Computed values

In experiments on AgGa0.5In0.5Te2 (alloy, I-42d), the band gap is 1.16 eV (film, 295 K, optical absorption edge). Calculations on Ag2InGaTe4 in I-42m with B1WC yield a calculated band gap of 0.67 eV.

With hybrid DFT (HSE06), we obtain for rhombohedral AuVF<sub>6</sub> in R-3 (+3% uniaxial strain along [0001]) a calculated band gap of 1.94 eV.

Calculations on tetragonal WIn<sub>8</sub> in I4/mmm with HSEsol yield a calculated band gap of 0.00 eV.

Calculations on tetragonal SrRhHgGa<sub>2</sub> in P4/mmm with vdW-DF yield a calculated band gap of 0.00 eV.